DFT results

When TaNbCo₄ in R-3m, No. 166 (under uniaxial strain of -1% in the [1-100] direction) is calculated with PET-OMat-S (machine-learned potential), the strain-induced change in total energy is 1.245 meV/atom and the stress along the uniaxial loading direction (positive for tension) is -3.151 GPa.
In the lab, BaTiO3 (P4mm) shows a volume of 12.86 Å³/atom (diffraction). We ran PBE on tetragonal BaTiO₃ in P4mm, No. 99 and found that its volume per atom is 13.5 A^3/atom.